DFT results

TaS2 (Fmm2) by r2SCAN+rVV10 => magnetisation 0.13 T, spin polarisation at Fermi level -53 %
LiCr5Se8 (Cm) by r2SCAN meta-GGA => magnetisation 0.56 T
Ni3Pd (Pmm2) by r2SCAN meta-GGA => magnetisation 0.66 T, spin polarisation at Fermi level -78 %; vs observed: Ni0.75Pd0.25 (alloy, Fm-3m): saturation moment per atom 0.59 μB
YbFe(OH)2Cl2 (Cm) by r2SCAN+U+rVV10 => magnetisation 0.41 T, spin polarisation at Fermi level -99 %
cerium thioborate (Pna21) by r2SCAN meta-GGA => magnetisation 0.11 T
La8GaBi5 (I-4) by r2SCAN+rVV10 => magnetisation 0.089 T, spin polarisation at Fermi level 45 %
Pd4PtCu (P2/m) by r2SCAN meta-GGA => magnetisation 0.13 T, spin polarisation at Fermi level -20 %
triclinic cobalt metavanadate by r2SCAN+U => magnetisation 0.35 T; vs observed: saturation moment per atom 0.3556 μB (single crystal, in a saturating field, magnetisation)
CuMnV4O12 (C2) by r2SCAN+U => magnetisation 0.19 T
manganese(II) phosphate (P21/c) by r2SCAN+U => magnetisation 0.37 T
Ba2Sr6PtIn (Fm-3m) by r2SCAN meta-GGA => magnetisation 0.008 T, spin polarisation at Fermi level -43 %
AmCl4 (P-1) by r2SCAN+rVV10 => magnetisation 0.50 T